{"formula": "PdCuS2", "sg": "Pmna", "xc": "PET-OMAD-S (machine-learned potential)", "volume [Å³ per atom]": 18}
{"formula": "TlNaS", "sg": "P4/nmm", "xc": "DFT-LDA", "volume [Å³ per atom]": 23}
{"formula": "HfTi2C3", "sg": "P3m1", "xc": "hybrid DFT (HSE06)", "theoretical smallest direct gap [eV]": 1.034}
{"formula": "hexagonal GaS", "case": "sheared by +3.6% between the [1-100] and [0001] axes", "xc": "rVV10", "lowest optical phonon at the zone centre (negative if imaginary) [cm⁻¹]": 19.88}
{"formula": "tetragonal KN3", "xc": "optPBE-vdW", "volume [Å³ per atom]": 17, "expt.": "volume = 16.62 Å³/atom (diffraction)"}
{"formula": "TaW2Mo", "sg": "Imm2", "xc": "hybrid DFT (HSE06)", "formation energy [eV per atom]": -0.1}
{"formula": "BaPdSiGe2", "sg": "I4mm", "case": "+3% biaxial strain in the (100) plane", "xc": "DFT (r2SCAN)", "lattice constant c [Å]": 10.51, "density [g/cm³]": 6.376, "mean distance to the nearest neighbour [Å]": 2.733, "shortest distance from Ge to its first shell of neighbours [Å]": 2.532, "longest distance from Ge to its first shell of neighbours [Å]": 2.740, "strain normal to the (100) plane [%]": -2.869}
{"formula": "SnBi2Se2Te2", "sg": "R3m", "case": "biaxial ε_∥ = +0.8%, (0001) plane", "xc": "r2SCAN+rVV10", "remark": "without LO-TO splitting", "highest zone-center phonon frequency [cm⁻¹]": 167}
{"formula": "SrAg2InGe", "sg": "Imm2", "xc": "PET-OMat-S (machine-learned potential)", "bulk modulus [GPa]": 51}
{"formula": "NaGaIn2Br6", "sg": "R-3", "case": "using the NaGaIn2Cl6 cell parameters", "xc": "r2SCAN+SOC", "theoretical band gap [eV]": 1.7}
{"formula": "Hf2AuAg3", "sg": "P4mm", "xc": "DFT (PBEsol)", "lowest optical phonon at the zone centre (negative if imaginary) [cm⁻¹]": 71.77}
{"formula": "ScAlPAs", "sg": "Cm", "xc": "hybrid DFT (HSE06)", "density [g/cm³]": 3.031, "mean distance to the nearest neighbour [Å]": 2.448, "lattice constant a [Å]": 13.52, "lattice constant b [Å]": 4.035, "lattice constant c [Å]": 7.235, "β of the conventional cell [°]": 99.16}
{"formula": "ScZrSi2P2", "sg": "P4mm", "xc": "PET-MAD-S 1.6 (machine-learned potential)", "lowest optical phonon at the zone centre (negative if imaginary) [cm⁻¹]": 108.2}
{"formula": "HfZrSi", "sg": "P6_3/mmc", "xc": "hybrid DFT (HSE06)", "lowest optical phonon at the zone centre (negative if imaginary) [cm⁻¹]": 92.14}
{"formula": "SrSiO3", "sg": "Pm-3m", "case": "under 10 GPa pressure", "xc": "r2SCAN+D4", "lowest optical phonon at the zone centre (negative if imaginary) [cm⁻¹]": 277.8, "mean electronic relative permittivity": 3.640, "long-wavelength refractive index (mean over directions)": 1.908, "birefringence (extraordinary less ordinary index)": 0.000, "expt.": "SrSiO3 (monoclinic) at ambient pressure: refractive index = 1.637 (at 589 nm, larger of two listed indices)"}
{"formula": "Cd5PbSSe5", "sg": "R3", "xc": "PET-MAD-S 1.6 (machine-learned potential)", "formation energy [eV per atom]": -0.7}